DFT results

Formula & Space group & System & Theory & Atomic volume [Å³/atom] & experiment \\
\hline
CuAu3 & Pm-3m & - & EAM (force field) & 16 & volume 17.07 Å³/atom (diffraction) \\
InF3 & P-3m1 & at 12 GPa & MACE-MPA-0 (machine-learned potential) & 12 & InF3 (R-3c) at ambient pressure: volume 15.19 Å³/atom (diffraction) \\
titanium(IV) oxide(B) & - & (001) plane strained biaxially by +1.5% & PBEsol & 12 & unstrained TiO2 (P42/mnm): volume 10.38 Å³/atom (diffraction) \\
TaAlF5 (tantalum aluminum fluoride) & Immm, #71 & - & LDA & 12 & - \\